We ran DFT-r2SCAN on Sc3InAl2N6 (space group C2) (-1% uniaxial strain along [001]) and found that its mean atomic volume is 10.6 Å^3/atom.
We ran PET-OMat-S (machine-learned potential) on Li2TaVO6 (space group R3, #146) and found that its mean atomic volume is 10.3 Å^3/atom.
We ran DFT-PBEsol on Ga2AlAs3 (space group I-4m2, #119) and found that its mean atomic volume is 23.0 Å^3/atom.
We ran PBEsol+D3(BJ) on cesium dichloroiodide (CsICl2) (space group R-3m, #166) and found that its mean atomic volume is 31.7 Å^3/atom. When it is measured, the volume is 35.27 Å³/atom (diffraction).
When titanium orthosilicate (TiSiO4) (space group P-6m2, #187) (under uniaxial strain of +0.5% in the [11-20] direction) is calculated with DFT-PBE, the mean atomic volume is 20.9 Å^3/atom.
When TiSiC2 (space group P3m1, #156) (under uniaxial strain of -1% in the [0001] direction) is calculated with MACE-MPA-0 (machine-learned potential), the mean atomic volume is 11.9 Å^3/atom.
When Hf4CoIr3Sb4 (space group P-43m, #215) (under uniaxial strain of +3% in the [111] direction) is calculated with MACE-MPA-0 (machine-learned potential), the mean atomic volume is 20.7 Å^3/atom.
We ran DFT (LDA) on AuO2 (space group I41/amd) and found that its mean atomic volume is 13.7 Å^3/atom.